{"compound": "Ba3HfZrTiO9", "space_group": "P3m1", "system": "+1% biaxial strain in the (0001) plane", "method": "optB88-vdW", "V/N [Å³/atom]": 14.5}
{"compound": "Sr2PtAl", "space_group": "R3m", "system": "-2% uniaxial strain along [11-20]", "method": "MACE-MPA-0 (machine-learned potential)", "V/N [Å³/atom]": 33.8}
{"compound": "La2ZnGe", "space_group": "Fm-3m", "method": "DFT (PBEsol)", "remark": "without LO-TO splitting", "top zone-centre optical mode [cm-1]": 139}
{"compound": "RbSbTe2", "space_group": "R3m", "method": "DFT (r2SCAN)", "V/N [Å³/atom]": 37.8}
{"compound": "SiC", "space_group": "P-6m2, #187", "system": "+0.5% uniaxial strain along [11-20]", "method": "GFN1-xTB (tight binding)", "E_strain [meV atom⁻¹]": 0.426, "uniaxial stress (tension positive) [GPa]": 1.710}
{"compound": "KNa2Sb", "space_group": "R3m, #160", "method": "SCAN", "remark": "doubtful: it includes the strain energy of another functional's geometry", "enthalpy of formation [eV per atom]": -0.47}
{"compound": "V2NbSb", "space_group": "Ama2, #40", "method": "hybrid DFT (HSE06)", "computed electronic band gap [eV]": 0.00}
{"compound": "HgGa4P4Te", "space_group": "R3m, #160", "system": "-3.6% biaxial strain in the (0001) plane, other dimensions held", "method": "PET-OMat-S (machine-learned potential)", "E_strain [meV atom⁻¹]": 29.75, "average in-plane normal stress (+ tensile, − compressive) [GPa]": -6.155}
{"compound": "pyrochlore Lu2V2O7", "space_group": "Fd-3m, #227", "system": "+2.4% uniaxial strain along [110]", "method": "MACE-MPA-0 (machine-learned potential)", "remark": "without LO-TO splitting", "top zone-centre optical mode [cm-1]": 654}
{"compound": "Na2MnSnSe4", "space_group": "I-4", "method": "DFT (PBEsol)", "hole eff. mass (directional harmonic avg.) [mₑ]": 7.311, "largest local magnetic moment (spin contribution) [Bohr magnetons]": 4.113}
{"compound": "SrMgAsI", "space_group": "R-3m, #166", "method": "r2SCAN+D3(BJ)", "effective mass of electrons [mₑ]": 0.42}
{"compound": "Pt3Se8", "space_group": "R-3, #148", "method": "hybrid DFT (HSE06)", "bulk modulus [GPa]": 77}
{"compound": "Mg5Se4Te", "space_group": "R3m, #160", "method": "TASK", "effective mass of electrons [mₑ]": 0.26}
{"compound": "Ti2TaMo3", "space_group": "P3m1, #156", "method": "optB88-vdW", "remark": "doubtful: it includes the strain energy of another functional's geometry", "enthalpy of formation [eV per atom]": -0.12}
{"compound": "Zr3GeO8", "space_group": "Pmmm, #47", "method": "r2SCAN+D3(BJ)", "remark": "without LO-TO splitting", "top zone-centre optical mode [cm-1]": 847}
{"compound": "A15 Nb3Rh", "system": "+0.75% biaxial strain in the (001) plane", "method": "r2SCAN+SOC", "V/N [Å³/atom]": 17.2, "experimental value": "unstrained Nb3Rh (Pm-3n): volume 16.73 Å³/atom (diffraction)"}
{"compound": "InAlP2", "space_group": "P3m1, #156", "system": "-1.5% biaxial strain in the (0001) plane", "method": "hybrid DFT (HSE06)", "computed minimum vertical band gap [eV]": 2.418, "experimental value": "Al0.5In0.5P (alloy, F-43m): smallest direct gap 2.69 eV (film, 5 K)"}
{"compound": "Ba4CuZn", "space_group": "P4/mmm, #123", "system": "on the lattice of Ba4AgZn", "method": "DFT (r2SCAN)", "mean nearest-neighbour distance [Å]": 3.489, "mean bond length between the Cu site and its 8 nearest neighbours [Å]": 3.468}
{"compound": "HfGe", "space_group": "P6_3/mmc, #194", "system": "started as NiAs type", "method": "DFT (PBEsol)", "enthalpy of formation [eV per atom]": -0.52}
{"compound": "SrCu2O3", "space_group": "Cmmm, #65", "system": "at 10 GPa", "method": "DFT (PBEsol)", "a-axis lattice constant [Å]": 3.848, "b-axis length [Å]": 11.32, "unit cell dimension c [Å]": 3.256, "mass density [g/cm3]": 6.150, "mean nearest-neighbour distance [Å]": 1.975, "maximum first-shell bond length around copper [Å]": 1.925, "experimental value": "SrCu2O3 (Cmmm): a = 3.93 Å (290 K, powder X-ray diffraction, on the paper's own axes)"}
{"compound": "HgGa2Se4", "space_group": "P-42m", "method": "DFT (r2SCAN)", "V/N [Å³/atom]": 26.2}
{"compound": "RuGa2", "space_group": "P4/mmm, #123", "method": "DFT (r2SCAN)", "V/N [Å³/atom]": 16.7}
{"compound": "SiSSe", "space_group": "C2/m, #12", "system": "-4.5% biaxial strain in the (001) plane, other dimensions held", "method": "SevenNet-0+D3(BJ) (machine-learned potential)", "E_strain [meV atom⁻¹]": 19.57, "average in-plane normal stress (+ tensile, − compressive) [GPa]": -3.197}
{"compound": "Pb5S4Te", "space_group": "R-3m, #166", "system": "+1% biaxial strain in the (11-20) plane", "method": "DFT (r2SCAN)", "computed minimum vertical band gap [eV]": 0.787}